Crystal & Space group & System & Method & Computed lowest direct band-gap energy E_dir [eV] & experimental value \\
\hline
As2 Au1 In3 Te2 & P4̄m2, No. 115 & under 4 GPa & HISS & 0.493 & - \\
KHO & Cmc21 & - & evGW0@r2SCAN & 7.189 & - \\
Al1 O4 Sc1 Zn1 & R3m, No. 160 & -1.2% strain applied along the [0001] axis & HSE & 5.133 & - \\
Ga2 N3 Sc1 & Imm2, No. 44 & - & DSH & 4.187 & - \\
CsRbOsO4 & I-4 & - & SCAN+rVV10 & 1.941 & - \\
B3PAsSb & Imm2 & at 9 GPa & HSE & 1.164 & - \\
Al4PAs2Sb & I-4 & on the lattice of Ga4PAs2Sb & HSE & 1.740 & - \\
ordered Ga₀.₂₅Al₀.₇₅N & P3m1, No. 156 & - & HSE & 4.768 & Ga0.25Al0.75N (alloy, P63mc): band gap 5.2 eV (film, doped, 295 K, photoluminescence) \\